DFT results

At the LDA level, AlCu3Ni2 [Pm] (+2.4% isotropic strain within the (001) plane) shows a density of states within about 0.4 eV of the Fermi level of 0.771 states/eV per atom, a spin polarisation near the Fermi level of -31.60 % and a largest spin moment on one atom of 0.407 μB.
According to GGA-PBE, O8RuTiV2 [Imm2] (lattice fixed to that of HfTiV2O8) has a density of states within about 0.4 eV of the Fermi level of 0.340 states/eV per atom.
According to GGA-PBEsol, C3N4Ti7 [I4mm] (+3% biaxial strain parallel to (001), zero out-of-plane strain) has a density of states within about 0.4 eV of the Fermi level of 0.345 states/eV per atom, an energy relative to the unstrained cell of 34.74 meV/atom and a mean in-plane stress, positive in tension of 18.07 GPa.
At the GFN1-xTB (tight binding) level, Mo3S7SeV [Cm] (under 4 GPa) shows a density of states within about 0.4 eV of the Fermi level of 0.404 states/eV per atom.
At the r²SCAN level, NV [P63mc] (lattice fixed to that of MoN) shows a density of states within about 0.4 eV of the Fermi level of 0.526 states/eV per atom.
At the LDA level, ordered Hf0.25Ti0.75Ge0.5Si1.5 [P2] shows a density of states within about 0.4 eV of the Fermi level of 0.367 states/eV per atom.
At the revTPSS level, CuAl2-type CrSb2 (antiferromagnetic order between adjacent (001) planes) shows a density of states within about 0.4 eV of the Fermi level of 0.827 states/eV per atom and a largest spin moment on one atom of 3.001 μB. Measurements on CrSb2 (orthorhombic marcasite, Pnnm) find an ordered moment of 1.9 μB (for Cr, neutron diffraction).
At the PW91 level, ordered Hf0.5Zr0.5N [P4/mmm] (ordering with P4/mmm symmetry, 67% of pairs unlike) shows a density of states within about 0.4 eV of the Fermi level of 0.307 states/eV per atom.
According to GGA-PBE, O5TaW [Pmma] has a density of states within about 0.4 eV of the Fermi level of 0.261 states/eV per atom.
According to GGA-PBEsol, Mo2NbSe8W [P3m1] (under 8 GPa) has a density of states within about 0.4 eV of the Fermi level of 0.215 states/eV per atom.
At the GGA-PBEsol level, LiMg6MnO8 [P4/mmm] (-2% isotropic strain within the (100) plane) shows a density of states within about 0.4 eV of the Fermi level of 0.048 states/eV per atom, a largest spin moment on one atom of 3.112 μB, an energy relative to the unstrained cell of 7.702 meV/atom and a mean in-plane stress, positive in tension of -6.925 GPa.
According to LDA, ordered PtGe0.125Si0.875 [Pm] (lattice fixed to that of Ni8GeSi7) has a density of states within about 0.4 eV of the Fermi level of 0.201 states/eV per atom.
At the GGA-PBEsol level, MoReTe4 [C2/m] (+2.4% [010] uniaxial strain) shows a density of states within about 0.4 eV of the Fermi level of 0.426 states/eV per atom.
According to optB88-vdW, NbTi2MoS8 [P-6m2] (+0.8% uniaxial strain along [11-20]) has a density of states within about 0.4 eV of the Fermi level of 0.385 states/eV per atom.
According to GGA-PBEsol, AlAs2B5N4 [Cm] has a density of states within about 0.4 eV of the Fermi level of 0.154 states/eV per atom.
At the r2SCAN+rVV10 level, RuIr3Si8 [C2/m] (on the lattice of RuCo3Si8) shows a density of states within about 0.4 eV of the Fermi level of 0.301 states/eV per atom.
According to MS2, Sb [P63/mmc] (remark: doubtful) has a density of states within about 0.4 eV of the Fermi level of 0.455 states/eV per atom.
At the optB88-vdW level, CrMn3O8 [C2/m] (+1.6% uniaxial strain along [001], other dimensions held) shows a density of states within about 0.4 eV of the Fermi level of 0.320 states/eV per atom, a spin polarisation near the Fermi level of -37.33 % and a largest spin moment on one atom of 2.491 μB.
At the GGA-PBE level, ordered PtNiGe0.75Sn1.25 [Pm] shows a density of states within about 0.4 eV of the Fermi level of 0.440 states/eV per atom.
According to r²SCAN, ordered Hf0.5Zr1.5Cu [P2/m] has a density of states within about 0.4 eV of the Fermi level of 0.613 states/eV per atom.
According to GGA-PBEsol, Cd3Mn2Te5 [R-3m] (spins ferromagnetic) has a density of states within about 0.4 eV of the Fermi level of 0.440 states/eV per atom, a spin polarisation near the Fermi level of 1.39 % and a largest spin moment on one atom of 4.025 μB.
According to GGA-PBE, Nb2P5 [Pnma] (+0.5% isotropic strain within the (001) plane) has a density of states within about 0.4 eV of the Fermi level of 0.361 states/eV per atom, an energy relative to the unstrained cell of 0.713 meV/atom and a mean in-plane stress, positive in tension of 1.512 GPa.
At the WC level, O8Ta3W [Cmmm] shows a density of states within about 0.4 eV of the Fermi level of 0.421 states/eV per atom.
According to GGA-PBE, CoFe5Te6 [P-3m1] has a density of states within about 0.4 eV of the Fermi level of 1.002 states/eV per atom, a spin polarisation near the Fermi level of -33.57 % and a largest spin moment on one atom of 1.870 μB.
According to LDA, LiMn2Se4 [Fd-3m] has a density of states within about 0.4 eV of the Fermi level of 0.592 states/eV per atom, a spin polarisation near the Fermi level of -4.86 % and a largest spin moment on one atom of 3.073 μB.
According to LDA, Ca3Cl2Cu2O4 [I4/mmm] has a density of states within about 0.4 eV of the Fermi level of 0.148 states/eV per atom.
According to LDA, β-Ag2Te [P21/c] (+1.5% biaxial strain parallel to (001), zero out-of-plane strain) has a density of states within about 0.4 eV of the Fermi level of 0.159 states/eV per atom.
At the revTPSS level, ordered Sn0.25Ge0.25Si0.5Te2 [P3] shows a density of states within about 0.4 eV of the Fermi level of 0.621 states/eV per atom.
At the GGA-PBEsol level, C3NbTaTi [Pm] shows a density of states within about 0.4 eV of the Fermi level of 0.320 states/eV per atom.
According to GGA-PBE, Ni4AlAs3 [P-6m2] has a density of states within about 0.4 eV of the Fermi level of 0.520 states/eV per atom.
At the r²SCAN level, β-MnNi (remark: not the ground state) shows a density of states within about 0.4 eV of the Fermi level of 0.594 states/eV per atom and a largest spin moment on one atom of 3.738 μB.
At the r²SCAN level, NbW2CN2 [P3m1] (at 4 GPa) shows a density of states within about 0.4 eV of the Fermi level of 0.496 states/eV per atom.